InGaAlAs3 (space group Cm), (010) surface, 8.2 Å film
functional: HSE06@PBE
calculated band gap Eg: 1.7 eV

Cd2MgSeTe2(010) slab (space group Cm, #8), 6.7 Å thick
functional: r2SCAN meta-GGA
calculated band gap Eg: 2.3 eV

demicheleite-(I) (bismuth thioiodide)
functional: HSE06@PBE
calculated band gap Eg: 2.5 eV
experimental value: band gap = 1.51 eV (powder, diffuse reflectance)

Zn3S2Se (space group Imm2, #44)
functional: HSE06@PBE
calculated band gap Eg: 3.1 eV

beta1-ZnNi(110) slab (space group P4/mmm, #123), 5.7 Å thick
functional: r2SCAN meta-GGA
calculated band gap Eg: 0.0 eV

In2Ni(101) slab (space group I4/mcm, #140), 10.3 Å thick
functional: r2SCAN meta-GGA
calculated band gap Eg: 0.0 eV

ordered Sn0.5Ge0.5Se (space group Pmc21, #26), atomically thin sheet, 1 ML
functional: rVV10
calculated band gap Eg: 1.1 eV

AlBN2, sheet
functional: HSE06 hybrid DFT
calculated band gap Eg: 4.5 eV

YInB2N4 (space group Cm), (010) surface, 7.2 Å film
functional: HSE06@PBE
calculated band gap Eg: 2.2 eV

Al2Ga2GeO8 (space group C2/m, #12)
functional: GGA-PBEsol
calculated band gap Eg: 3.0 eV

GeSb2Se2Te2 (space group R3m), sheet, 1 layer
functional: r²SCAN+rVV10
calculated band gap Eg: 0.3 eV

titanium monosilicide(010) slab (space group Cmmm, #65), 18.8 Å thick
functional: GGA-PBE
calculated band gap Eg: 0.0 eV
experimental value: bulk TiSi (Pnma): band gap = 0 eV (metallic, no gap)

TaHf2C3(001) slab (space group Immm, #71), 14.5 Å thick
functional: r2SCAN meta-GGA
calculated band gap Eg: 0.0 eV

chalcopyrite-type zinc germanium diphosphide
functional: HSE06@PBE
calculated band gap Eg: 1.9 eV
experimental value: band gap = 2.1 eV (chalcopyrite)

ordered PbS0.5Te0.5(010) slab (space group C2/m, #12), 17.6 Å thick
functional: HSE06@PBE
calculated band gap Eg: 1.2 eV

rutile tin(IV) oxide(100) slab, 11.9 Å thick
functional: GGA-PBEsol
calculated band gap Eg: 1.5 eV
experimental value: bulk SnO2 (tetragonal, P42/mnm): band gap = 3.6 eV